We ran DFT (r2SCAN) on Hg3Mg2Te5 (I-4m2) and found that its strong-absorption onset (α = 10 μm⁻¹) is 1.842 eV, its reflectance at 589 nm is 33.73 %, its 589 nm refractive index is 3.496, its extinction coefficient k at 589 nm is 0.942, its 193 nm refractive index is 1.786 and its extinction coefficient k at 193 nm is 2.167.
When CoCaNaH6 (F-43m) is calculated with DFT-PBEsol, the lowest zone-center optical phonon frequency (negative if imaginary) is 191.0 1/cm.
We ran PET-OMat-S (machine-learned potential) on PtTaSi (Cmcm) and found that its E_form is -0.53 eV per atom.
We ran DFT (r2SCAN) on Al6CoLa (P4/mmm) and found that its V/N is 18.5 Å^3/atom.
When PdCo4Fe5 (P4/mmm) is calculated with DFT-PBEsol, the E_form is -0.01 eV per atom.
We ran MACE-MPA-0 (machine-learned potential) on Ni9Co2Cr (P4/mmm) and found that its C44 is 137.5 GPa, its ν_H is 0.282, its aggregate compressional wave velocity V_P is 6.398 km/s, its S-wave velocity of the polycrystalline material is 3.528 km/s and its elastic Debye temperature θ_D is 525.2 K.
When Pd2Ca2TeSeO12 (C2) is calculated with DFT (r2SCAN), the effective mass of electrons is 2.79 m_0.
We ran DFT-PBEsol on Zr5Ti3Co2Ag6 (I4mm) (at 10 GPa) and found that its V/N is 16.0 Å^3/atom.
We ran PET-OMat-S (machine-learned potential) on Mo2VSi3C6 (P3m1) and found that its V/N is 11.4 Å^3/atom.
We ran hybrid DFT (HSE06) on HgZn7Se7Te (P3m1) and found that its calculated lowest direct bandgap is 1.110 eV.
We ran DFT-PBEsol on In2PdF5 (P4/mmm) (+2% (001) biaxial strain, out-of-plane dimension fixed) and found that its 193 nm refractive index is 1.213 and its extinction coefficient k at 193 nm is 1.523.
When Mo2AlC MAX phase (P63/mmc) is calculated with DFT (LDA) (remark: doubtful: it includes the strain energy of another functional's geometry), the E_form is -0.23 eV per atom.
We ran hybrid DFT (HSE06) on CdPb3SeTe3 (Cm) (at p = 2 GPa) and found that its cell length a is 14.57 angstrom, its unit cell dimension b is 4.398 angstrom, its length of lattice vector c is 7.677 angstrom, its density ρ is 8.183 g cm⁻³, its avg. NN distance r_NN is 3.018 angstrom and its shortest Cd–neighbor distance in the first coordination shell is 2.885 angstrom.
We ran hybrid DFT (HSE06) on cubic lead hafnate (Pm-3m) and found that its E_form is -2.63 eV per atom.
When C2H6N10O2 (P-1) (at p = 3 GPa) is calculated with rVV10 (remark: doubtful: two programs disagree under rVV10), the effective mass of electrons is 2.95 m_0.
When Al4Fe5Cr (P4/mmm) (uniaxially strained by +2.25% along [001], zero transverse strain) is calculated with PBEsol+DMFT, the largest screened d-shell local moment in the paramagnetic phase is 0.628 Bohr magnetons, the largest instantaneous d-electron local moment is 2.020 Bohr magnetons and the quasi-particle mass in units of the bare band mass is 1.693.
We ran DFT (r2SCAN) on hexagonal titanium diboride (under uniaxial strain of +1.2% in the [11-20] direction) and found that its cell length a is 3.032 angstrom, its length of lattice vector c is 3.214 angstrom, its density ρ is 4.480 g cm⁻³, its avg. NN distance r_NN is 1.955 angstrom, its shortest Ti–neighbor distance in the first coordination shell is 2.372 angstrom and its maximum first-shell Ti–neighbour separation r_max is 2.385 angstrom. As measured, unstrained TiB2 (AlB2 type (C32), P6/mmm) has a = 3.026, c = 3.213 Å (X-ray diffraction). As measured, unstrained TiB2 (hexagonal, P6/mmm) has a density of 4.52 g/cm³ (theoretical density).
When MoZrHfSe6 (R3) is calculated with r²SCAN+D3(BJ), the E_form is -1.17 eV per atom.
We ran r²SCAN+D3(BJ) on cubic LaAlO3 (Pm-3m) and found that its V/N is 10.7 Å^3/atom. Measurements on it find a volume of 11.11 Å³/atom (diffraction).
When Al2NiCo2Ru3 (P4/mmm) is calculated with PET-OMat-S (machine-learned potential), the E_form is -0.15 eV per atom.
We ran vdW-DF-cx on Ni2CoSe4 (C2/m) and found that its near-Fermi-level density of states (DOS, window half-width ≈ 0.2 eV) is 0.656 states/eV per atom.
We ran DFT (r2SCAN) on PdAg8 (P-3m1) and found that its E_form is -0.02 eV per atom.
We ran DFT (r2SCAN) on D022 niobium trialuminide (under biaxial strain of +2% in the (110) plane) and found that its relative change in the (110) interplanar spacing is -0.474 %.
We ran DFT-PBEsol on LuBaTe2Cl (P4/mmm) and found that its C13 is 12.79 GPa, its C33 is 109.4 GPa, its C44 is 13.94 GPa, its ν_H is 0.275, its aggregate compressional wave velocity V_P is 3.535 km/s and its S-wave velocity of the polycrystalline material is 1.970 km/s.
We ran HSE06+D3 on C2N2 (Pbca) (-2% biaxial strain in the (001) plane) and found that its calculated energy gap is 6.32 eV.
We ran hybrid DFT (HSE06) on dicalcium ruthenate (Ca2RuO4) (Cmce) (at p = 4 GPa) and found that its calculated energy gap is 0.00 eV.
We ran hybrid DFT (HSE06) on MnMgCl4 (P2/m) and found that its max. atomic spin moment m_s is 4.569 Bohr magnetons.
We ran SCAN+rVV10 on Ag3Ti2 (I4/mmm) and found that its net spin moment is 0.43 μB/atom.
When NiPt2CoFe2 (P4mm) is calculated with DFT-PBEsol (remark: without LO-TO splitting), the highest optical phonon frequency at Γ is 272 1/cm.
When AlPtSr2 (R3m) (under biaxial strain of +2.4% in the (0001) plane) is calculated with hybrid DFT (HSE06) (remark: doubtful), the total energy per atom referenced to zero strain is 10.16 meV atom⁻¹.
We ran r²SCAN+SOC on TiPo (P63/mmc) and found that its near-Fermi-level density of states (DOS, window half-width ≈ 0.2 eV) is 0.751 states/eV per atom and its Fermi velocity averaged over the Fermi surface is 1.964 10⁵ m/s.
We ran RPA@r²SCAN on Al2SSe2 (P-3m1) and found that its E_form is -1.09 eV per atom.